Simulation summary

## PbSiC2 (P-4m2, no. 115), neutral Pb self-interstitial (Pb_i), supercell size: 32 atoms
DFT (PBE) results
maximum atomic displacement in the host lattice: 2.368 Å

## defect chalcopyrite CdGa2Se4 (I-4)
PBEsol+D3 results
ΔH_f: -0.61 eV atom⁻¹

## ordered Ga0.8Al0.2As (Imm2, no. 44)
r2SCAN meta-GGA results
harmonic average of the effective mass of holes over crystal directions: 0.150 m_e

## LiAgO (I4/mmm)
SevenNet-0 (machine-learned potential) results
elastic modulus C44: 13.90 GPa
Voigt-Reuss-Hill Poisson ratio ν_VRH: 0.311
isotropic aggregate V_P: 3.873 km s⁻¹
aggregate shear-wave velocity V_S: 2.029 km s⁻¹
Debye temperature derived from elastic moduli: 281.0 K

## BaTlSiH(11-20) surface (P3m1, no. 156), 4.5-Å-thick slab
DFT (PBEsol) results
theoretical smallest valence-to-conduction band gap at the same k-point: 0.445 eV

## CuNi(110) surface (P4/mmm, no. 123), 7.0-Å-thick slab
DFT (PBEsol) results
mean nearest-neighbour distance: 2.425 Å
separation of the film's two opposite outermost atomic planes: 5.352 Å
min. internuclear distance: 2.376 Å

## TiVO4 (P-421m, no. 113)
DFT (PBEsol) results
near-Fermi-level density of states (DOS, window half-width ≈ 0.4 eV): 0.393 states/eV per atom
degree of spin polarisation around E_F: 80.75 %
maximum spin magnetic moment on a single atom: 0.721 μ_B

## PbF4 (I4/mmm), sheet, 1 layer
PBE+D3(BJ) results
E_vac − E_CBM: 7.90 eV

## Na12Zn2SeS7 (P3m1)
HSE06@PBE results
theoretical bandgap energy: 3.06 eV

## 2H-germanium(11-20) surface, hydrogen-terminated film, 6.0 Å thick
DFT (PBE) results
IP: 4.99 eV

## Rb2Zn3GeAs4 (C222), S substituting for As, 25% S
PBE+D3(BJ) results
near-Fermi-level density of states (DOS, window half-width ≈ 0.4 eV): 0.157 states/eV per atom

## aluminium antimonide (AlSb) (P3m1, no. 156), neutral missing Sb atom (v_Sb), -0.75% biaxial strain in the (0001) plane, 36-atom supercell
DFT-LDA results
remark: doubtful
total spin moment per cell: 0.236 μ_B
maximum spin magnetic moment on a single atom: 0.036 μ_B

## orthorhombic chromium monoboride(001) surface, 11.6-Å-thick slab
PET-OMat-S (machine-learned potential) results
surface energy σ: 3.88 J/m²

## Cs2PtC2 (P-3m1, no. 164), Cu substitutional on Pt (Cu_Pt), 1/6 substitution
DFT (PBEsol) results
remark: doubtful: the moment doesn't fit the electron count, so bands are partly filled on this k-mesh
total spin moment per cell: 0.777 μ_B
maximum spin magnetic moment on a single atom: 0.024 μ_B

## BaPbHf2O6 (I4mm, no. 107)
DFT (PBEsol) results
remark: doubtful
harmonic average of the effective mass of holes over crystal directions: 1.101 m_e

## MgLa2O4 (I4/mmm, no. 139)
revTPSS results
effective mass of electrons: 0.52 m_e

## ordered Ga1.5Al0.5NP(010) surface (Cm, no. 8), 8.8-Å-thick slab
DFT (PBE) results
IP: 5.33 eV

## TiNbC2 (R-3m, no. 166), neutral Ti antisite on the Nb site (Ti_Nb), supercell size: 28 atoms
r2SCAN meta-GGA results
near-Fermi-level density of states (DOS, window half-width ≈ 0.4 eV): 0.285 states/eV per atom

## L1₁-ordered PtCu(11-20) surface, 6.8-Å-thick slab
DFT-LDA results
remark: doubtful: it includes the strain energy of another functional's geometry
surface energy σ: 2.63 J/m²

## Mo2Co2Ni (I4/mmm, no. 139)
PET-OMat-S (machine-learned potential) results
G_VRH: 60.14 GPa
Young's modulus (Voigt–Reuss–Hill average): 165.5 GPa
elastic modulus C11: 367.6 GPa
elastic modulus C12: 126.9 GPa
elastic modulus C13: 179.3 GPa
elastic modulus C33: 296.9 GPa

## WMo2 (I4/mmm), (001) surface, 14.1 Å film
DFT-LDA results
remark: doubtful: it includes the strain energy of another functional's geometry
surface energy σ: 3.69 J/m²

## CdCuGe(010) surface (Ima2, no. 46), 12.7-Å-thick slab
DFT (PBE) results
theoretical bandgap energy: 0.00 eV

## ordered In0.4Al0.6N (R-3m, no. 166), Ti substitutional on In (Ti_In), 1/8 substitution
LAK results
total spin moment per cell: 1.001 μ_B
maximum spin magnetic moment on a single atom: 0.891 μ_B

## ordered Cs0.5K0.5F (P4/mmm, no. 123)
DFT (PBEsol) results
elastic modulus C33: 56.89 GPa
elastic modulus C44: 9.26 GPa
Voigt-Reuss-Hill Poisson ratio ν_VRH: 0.302
isotropic aggregate V_P: 3.467 km s⁻¹
aggregate shear-wave velocity V_S: 1.848 km s⁻¹
Debye temperature derived from elastic moduli: 216.0 K

## indium metal (In) (Im-3m, no. 229), Pb at a substitutional site (Pb_In), 1/32 substitution
DFT (PBEsol) results
substitution energy E_sub: 0.11 eV

## 1T-SnSSe, 2D sheet, 1L nanosheet
r2SCAN+rVV10 results
energy of cleavage: 0.27 J/m²

## SnMgO2, 2D sheet
WC results
remark: doubtful
IP: 5.22 eV

## Li2AuAgCd4 (R3m), neutral Li-on-Ag antisite, 32-atom cell, from the pure elements
MACE-MPA-0 (machine-learned potential) results
formation enthalpy: -0.62 eV

## rock-salt HfN (Fm-3m)
DFT (PBE) results
remark: doubtful: it includes the strain energy of another functional's geometry
ΔH_f: -1.73 eV atom⁻¹
observed: formation enthalpy -373.6 kJ/mol (298 K, Kubaschewski thermochemical tables)

## Ta (Im-3m)
DFT (PBE) results
near-Fermi-level density of states (DOS, window half-width ≈ 0.4 eV): 1.309 states/eV per atom
orientationally averaged unscreened plasma frequency: 8.722 eV
bulk resistivity × MFP, directional mean: 4.288 10⁻¹⁶ Ω m²
observed: plasma energy 6.2 eV

## TiBrCl(100) surface (P4/nmm, no. 129), 11.5-Å-thick slab
DFT (PBEsol) results
E_vac − E_CBM: 3.98 eV

## FeCo3(11-20) surface (P-6m2, no. 187), 3.7-Å-thick slab
DFT (PBEsol) results
surface energy σ: 2.80 J/m²